Calculated properties

| Compound | Symmetry | System | Method | Remark | Result | experiment |
|---|---|---|---|---|---|---|
| Ge3Sn3N8 | #174 | - | PET-OMat-S (machine-learned potential) | - | shear modulus (Hill average) 49.78 GPa; Young's modulus (Hill average) 126.7 GPa; elastic constant C11 150.4 GPa; elastic constant C12 67.83 GPa; elastic constant C13 36.66 GPa; elastic constant C33 266.9 GPa | - |
| In2CO | P-6m2 | - | MACE-MPA-0 (machine-learned potential) | - | shear modulus (Hill average) 31.08 GPa; Young's modulus (Hill average) 84.19 GPa; elastic constant C11 130.2 GPa; elastic constant C12 94.55 GPa; elastic constant C13 68.14 GPa; elastic constant C33 146.2 GPa | - |
| NaInClI | #123 | - | PET-MAD-S 1.6 (machine-learned potential) | - | shear modulus (Hill average) 6.68 GPa; Young's modulus (Hill average) 17.88 GPa; elastic constant C11 23.97 GPa; elastic constant C12 16.87 GPa; elastic constant C13 9.61 GPa; elastic constant C33 47.40 GPa | - |
| CdZnTe2 | P-4m2 | - | Stillinger-Weber (force field) | - | shear modulus (Hill average) 19.91 GPa; Young's modulus (Hill average) 52.42 GPa; elastic constant C11 81.92 GPa; elastic constant C12 28.25 GPa; elastic constant C13 35.47 GPa; elastic constant C33 66.71 GPa | - |
| MnFeCo3Pt3 | #47 | - | PET-OMat-S (machine-learned potential) | - | shear modulus (Hill average) 113.0 GPa; Young's modulus (Hill average) 248.0 GPa | - |
| FeCo2Pd | #99 | - | EAM (force field) | - | shear modulus (Hill average) 51.24 GPa; Young's modulus (Hill average) 139.9 GPa; elastic constant C11 249.6 GPa; elastic constant C12 114.5 GPa; elastic constant C13 163.0 GPa; elastic constant C33 179.9 GPa | - |
| Pb3C2Ge | #156 | - | MACE-MPA-0 (machine-learned potential) | - | shear modulus (Hill average) 16.51 GPa; Young's modulus (Hill average) 44.92 GPa; elastic constant C11 76.10 GPa; elastic constant C12 33.98 GPa; elastic constant C13 46.48 GPa; elastic constant C33 80.52 GPa | - |
| 4H-ZnS | - | initial space group P63mc, form 2 | PBEsol | - | shear modulus (Hill average) 34.43 GPa; Young's modulus (Hill average) 90.18 GPa; elastic constant C11 128.4 GPa; elastic constant C12 60.32 GPa; elastic constant C13 47.26 GPa | ZnS (F-43m): Young's modulus = 74.5 GPa (Cleartran); ZnS (sphalerite, F-43m): shear modulus = 31.5 GPa (298 K) |
| GaAlPSb | #25 | - | MACE-MPA-0 (machine-learned potential) | - | shear modulus (Hill average) 33.34 GPa; Young's modulus (Hill average) 85.56 GPa | - |
| ZnSiO3 | Pnma | - | rigid-ion Morse (force field) | - | shear modulus (Hill average) 117.1 GPa; Young's modulus (Hill average) 302.7 GPa; energy relative to the Cm structure -53.38 meV/atom; Poisson's ratio (Hill average) 0.292; longitudinal speed of sound in a polycrystal 8.525 km/s; transverse speed of sound in a polycrystal 4.621 km/s | - |
| In2Ga3P5 | #5 | cell parameters taken from In2Ga3As5 | SevenNet-l3i5 (machine-learned potential) | - | shear modulus (Hill average) 38.80 GPa; Young's modulus (Hill average) 86.79 GPa; Poisson's ratio (Hill average) 0.119; longitudinal speed of sound in a polycrystal 4.867 km/s; transverse speed of sound in a polycrystal 3.201 km/s; elastic Debye temperature 352.1 K | - |
| TaRuSb | #216 | - | PET-OMat-S+D3(BJ) (machine-learned potential) | - | shear modulus (Hill average) 58.94 GPa; Young's modulus (Hill average) 161.8 GPa; elastic constant C11 286.8 GPa; elastic constant C12 173.7 GPa; elastic constant C44 60.61 GPa; Poisson's ratio (Hill average) 0.372 | - |
| In2AlAs3 | #156 | - | PET-OMat-S (machine-learned potential) | - | shear modulus (Hill average) 28.88 GPa; Young's modulus (Hill average) 73.39 GPa; elastic constant C11 96.37 GPa; elastic constant C12 34.21 GPa; elastic constant C13 28.43 GPa; elastic constant C33 105.2 GPa | - |
| cubic SrCl2 | - | - | SevenNet-0 (machine-learned potential) | - | shear modulus (Hill average) 15.32 GPa; Young's modulus (Hill average) 40.41 GPa; elastic constant C11 70.80 GPa; elastic constant C12 20.41 GPa; elastic constant C44 10.85 GPa; Poisson's ratio (Hill average) 0.319 | shear modulus = 14.41 GPa (fluorite, 298 K, Hill average of single-crystal constants, Brillouin scattering elastic constants), C11 = 70.2 GPa (195 K, ultrasonic pulse echo), C12 = 16.4 GPa (195 K, ultrasonic pulse echo), C44 = 9.45 GPa (fluorite, single crystal, 300 K, ultrasonic), Poisson's ratio = 0.327 (fluorite, 298 K, Hill average of single-crystal constants, Brillouin scattering elastic constants) |
| PbGeO3 | R3c | - | SevenNet-l3i5 (machine-learned potential) | - | shear modulus (Hill average) 59.95 GPa; Young's modulus (Hill average) 156.3 GPa; elastic constant C11 257.8 GPa; elastic constant C12 103.0 GPa; elastic constant C13 55.23 GPa; elastic constant C33 256.6 GPa | - |
| La3Si2N3O4 | #119 | - | SevenNet-0 (machine-learned potential) | - | shear modulus (Hill average) 93.92 GPa; Young's modulus (Hill average) 239.5 GPa; elastic constant C11 293.1 GPa; elastic constant C12 174.6 GPa; elastic constant C13 126.6 GPa; elastic constant C33 205.1 GPa | - |
| Ag2TaNbO6 | #146 | - | MACE-MPA-0 (machine-learned potential) | - | shear modulus (Hill average) 39.05 GPa; Young's modulus (Hill average) 106.0 GPa; elastic constant C11 201.8 GPa; elastic constant C12 103.1 GPa; elastic constant C13 82.58 GPa; elastic constant C33 176.9 GPa | - |
| Ge3Si3N8 | #146 | - | MACE-MPA-0+D3(BJ) (machine-learned potential) | - | shear modulus (Hill average) 119.0 GPa; Young's modulus (Hill average) 303.3 GPa; elastic constant C11 410.1 GPa; elastic constant C12 145.1 GPa; elastic constant C13 116.0 GPa; elastic constant C33 444.1 GPa | - |
| TiSn3S3Se5 | #156 | - | MACE-MPA-0+D3(BJ) (machine-learned potential) | - | shear modulus (Hill average) 18.61 GPa; Young's modulus (Hill average) 46.61 GPa; elastic constant C11 108.2 GPa; elastic constant C12 37.67 GPa; elastic constant C13 8.04 GPa; elastic constant C33 28.41 GPa | - |
| tetragonal GeO2 | - | - | rigid-ion Morse (force field) | - | shear modulus (Hill average) 164.2 GPa; Young's modulus (Hill average) 412.5 GPa; elastic constant C11 435.2 GPa; elastic constant C12 184.1 GPa; elastic constant C13 184.4 GPa; elastic constant C33 576.9 GPa | shear modulus = 150.8 GPa (rutile structure, 298 K, isotropic average), Young's modulus = 378 GPa (tetragonal), C11 = 337.2 GPa (rutile structure, 298 K), C12 = 188.2 GPa (rutile structure, 298 K), C13 = 187.4 GPa (single crystal, ultrasonics), C33 = 599.4 GPa (rutile structure, 298 K) |
| HfPtPd2Ge2 | P2/m | - | PET-OMAD-S (machine-learned potential) | - | shear modulus (Hill average) 30.28 GPa; Young's modulus (Hill average) 85.22 GPa | - |
| ScWSiGe | Pmc21 | - | SevenNet-l3i5 (machine-learned potential) | doubtful: it relaxed to a cell whose proportions differ from the given one's by over 8% | shear modulus (Hill average) 52.10 GPa; Young's modulus (Hill average) 141.0 GPa | - |
| CeRhZn2In3 | #115 | - | MACE-MPA-0 (machine-learned potential) | - | shear modulus (Hill average) 37.43 GPa; Young's modulus (Hill average) 94.86 GPa; elastic constant C11 113.2 GPa; elastic constant C12 34.02 GPa; elastic constant C13 53.33 GPa; elastic constant C33 104.0 GPa | - |
| Mg2SnSiO6 | R3 | - | PBE+D3(BJ) | - | shear modulus (Hill average) 95.69 GPa; Young's modulus (Hill average) 240.5 GPa; elastic constant C11 346.4 GPa; elastic constant C12 133.0 GPa; elastic constant C13 73.55 GPa | - |
| AlSc2N3 | P-3m1 | - | PBE | - | shear modulus (Hill average) 144.8 GPa; Young's modulus (Hill average) 353.7 GPa; elastic constant C11 427.1 GPa; elastic constant C12 120.6 GPa; elastic constant C13 87.07 GPa | - |
| CSi5 | #156 | - | GFN1-xTB (tight binding) | - | shear modulus (Hill average) 44.22 GPa; Young's modulus (Hill average) 114.3 GPa; elastic constant C11 137.3 GPa; elastic constant C12 69.81 GPa; elastic constant C13 51.62 GPa; elastic constant C33 215.4 GPa | - |
| ScN | #194 | starting from the NiAs-type structure | MACE-MPA-0 (machine-learned potential) | - | shear modulus (Hill average) 111.2 GPa; Young's modulus (Hill average) 277.7 GPa; energy relative to the rocksalt structure 347.7 meV/atom; Poisson's ratio (Hill average) 0.249; longitudinal speed of sound in a polycrystal 9.026 km/s; transverse speed of sound in a polycrystal 5.218 km/s | - |
| RuTaO4 | Cmmm | - | PET-OMat-S (machine-learned potential) | - | shear modulus (Hill average) 74.14 GPa; Young's modulus (Hill average) 199.5 GPa; Poisson's ratio (Hill average) 0.345; longitudinal speed of sound in a polycrystal 6.136 km/s; transverse speed of sound in a polycrystal 2.983 km/s; elastic Debye temperature 442.2 K | - |
| PtPdGe2 | #26 | - | PET-OMAD-S (machine-learned potential) | - | shear modulus (Hill average) 50.59 GPa; Young's modulus (Hill average) 136.0 GPa; Poisson's ratio (Hill average) 0.344; longitudinal speed of sound in a polycrystal 4.285 km/s; transverse speed of sound in a polycrystal 2.089 km/s; elastic Debye temperature 277.3 K | - |
| ZrHfSi4 | #13 | - | SevenNet-0 (machine-learned potential) | - | shear modulus (Hill average) 50.09 GPa; Young's modulus (Hill average) 133.2 GPa; Poisson's ratio (Hill average) 0.329; longitudinal speed of sound in a polycrystal 5.518 km/s; transverse speed of sound in a polycrystal 2.783 km/s; elastic Debye temperature 366.0 K | - |
| HfSe2 | #205 | - | rev-vdW-DF2 | - | shear modulus (Hill average) 34.64 GPa; Young's modulus (Hill average) 92.29 GPa; energy relative to the octahedral (1T) structure 318.0 meV/atom; Poisson's ratio (Hill average) 0.332; longitudinal speed of sound in a polycrystal 4.182 km/s; transverse speed of sound in a polycrystal 2.096 km/s | - |
| rock-salt PbSe | #225 | - | PBEsol | - | shear modulus (Hill average) 30.31 GPa; Young's modulus (Hill average) 76.56 GPa; elastic constant C11 138.5 GPa; elastic constant C12 11.55 GPa; elastic constant C44 17.55 GPa | shear modulus = 25.3 GPa (300 K, ultrasonic pulse-echo), Young's modulus = 65.2 GPa (300 K, from measured sound speeds, ultrasonic pulse-echo), C11 = 123.7 GPa (300 K), C12 = 19.3 GPa (rock salt, 298 K), C44 = 16 GPa (cubic) |